Calculated properties

- orthorhombic BaV$_2$O$_5$(SeO$_3$) in Pnma, orthorhombic: PBE0 computed band gap 4.07 eV; vs experimental value: band gap = 2.13 eV (powder, UV-vis diffuse reflectance)
- wurtzite cadmium sulfide: revPBE formation energy -0.64 eV per atom; vs experimental value: formation enthalpy = -161.9 kJ/mol (greenockite, 298.15 K)
- L12 PdAu$_3$: rev-vdW-DF2 formation energy -0.07 eV per atom; vs experimental value: PdAu3 (alloy, Fm-3m): formation enthalpy = -0.082 eV/atom (298 K, direct reaction calorimetry)
- covellite copper(II) sulfide: rev-vdW-DF2 formation energy -0.24 eV per atom; vs experimental value: formation enthalpy = -53 kJ/mol, or -0.275 eV/atom (hexagonal)
- rhombohedral LuCo$_3$ in R-3m, rhombohedral: GGA-PBE volume 14.1 Å³ per atom
- cubic Tl$_3$VS$_4$ (thallium vanadium sulfide) in I-43m, cubic: PBE+D3 formation energy -0.61 eV per atom
- cubic Rh (rhodium) in Fm-3m, cubic: AM05 elastic constant C33 475 GPa, elastic constant C44 216 GPa, elastic constant C66 216 GPa; vs experimental value: C44 = 184.1 GPa (single crystal, 300 K)
- Magnéli phase tetratitanium heptoxide: GGA-PBEsol formation energy -3.08 eV per atom; vs experimental value: formation enthalpy = -3389.6 kJ/mol (298 K)
- cubic CsPbCl3 in Pm-3m: r2SCAN0 elastic constant C33 57.3 GPa, elastic constant C44 5.5 GPa, elastic constant C66 5.5 GPa; vs experimental value: C44 = 5.04 GPa (by ultrasound)
- rock-salt dysprosium arsenide: BLYP lattice constant a 5.910 Å; vs experimental value: a = 5.78 Å (NaCl type)
- tetragonal MnNi in P4/mmm, tetragonal: PBE0 volume 12.9 Å³ per atom; vs experimental value: volume = 11.89 Å³/atom (diffraction)
- monoclinic Pb$_3$Bi(PO$_4$)$_3$ in Cc, monoclinic: r2SCANh computed band gap 5.06 eV
- kagome metal CsTi$_3$Bi$_5$: vdW-DF-cx lattice constant a 5.757 Å, lattice constant c 9.259 Å
- B20 chromium monosilicide: vdW-DF3-opt2 magnetic moment 0.00 μB per atom
- orthorhombic dysprosium orthoferrite: RPBE static dielectric constant 54.7; vs experimental value: static permittivity = 24.2 (along b, 2 K, LCR meter at 27 kHz)
- rutile manganese(II) fluoride: PBE+D3 (remark: D3 may have made this false) spin moment of Mn 4.14 μB; vs experimental value: ordered moment = 5 μB (rutile, for Mn)
- monoclinic Hg$_2$SO$_4$ (mercurous sulfate) in P2/c, monoclinic: B3LYP computed least direct gap 4.34 eV
- potassium red bronze (KMo$_3$O$_9$): r²SCAN formation energy -2.15 eV per atom
- monoclinic NbSe$_3$ (niobium triselenide) in P2$_1$/m, monoclinic: rev-vdW-DF2 magnetic moment 0.00 μB per atom
- LiNiPO4 in Pnma: BLYP (remark: the highest of several in any direction) LO phonon at Γ 1088 cm⁻¹
- hexagonal Mn3Ge in P63/mmc: r2SCANh volume 15.5 Å³ per atom
- rhombohedral lanthanum aluminate in R-3c, rhombohedral: AM05 volume 10.8 Å³ per atom; vs experimental value: volume = 11.05 Å³/atom (diffraction)
- geikielite (MgTiO3) in R-3, on the r2SCAN structure: r2SCANh computed band gap 4.98 eV; vs experimental value: band gap = 3.7 eV (geikielite)
- sulvanite Cu3VS4 in P-43m: vdW-DF-cx lattice constant a 5.330 Å; vs experimental value: a = 5.398 Å (cubic)
- monoclinic TaNi$_3$: BLYP magnetic moment 0.00 μB per atom
- Magnéli phase tetravanadium heptoxide: r2SCAN+U lattice constant a 5.553 Å, lattice constant b 6.854 Å, lattice constant c 6.966 Å, cell angle α 63.31 degrees, cell angle β 71.54 degrees, cell angle γ 76.48 degrees; vs experimental value: a = 5.504 Å (four-circle X-ray diffraction, on the paper's own axes)
- hcp holmium in P6$_3$/mmc, hexagonal: r2SCAN+D4 (remark: 4f moments left out) magnetic moment 0.59 μB per atom; vs experimental value: saturation moment per atom = 10.3 μB
- TiBr2 in P-3m1: HSE06 spin moment of Ti 1.60 μB
- α-dysprosium(III) sulfide, at the r2SCAN geometry: G₀W₀@PBE (remark: 4f levels left out) computed band gap 1.74 eV; vs experimental value: band gap = 1.77 eV (orthorhombic)
- orthorhombic SbSeI (antimony selenoiodide) in Pnma, orthorhombic: BEEF-vdW (remark: without LO-TO splitting) highest zone-center phonon 210 cm⁻¹; vs experimental value: SbSeI (Pnma): highest zone-centre phonon = 206 cm⁻¹ (film, Raman scattering)
- NiAs-type PtSn in P6$_3$/mmc, hexagonal: r²SCAN formation energy -0.61 eV per atom; vs experimental value: formation enthalpy = -117.2 kJ/mol, or -0.6071 eV/atom (298 K, direct calorimetry)
- orthorhombic SrSn$_2$Se$_4$ in Fdd2, orthorhombic, structure from r2SCAN with the rVV10 vdW correction: G0W0 and the Wannier-Mott model, for the lowest exciton, which may be dark or indirect (remark: it relaxed far from the starting structure; with the binding by the Wannier–Mott model) computed optical gap 2.11 eV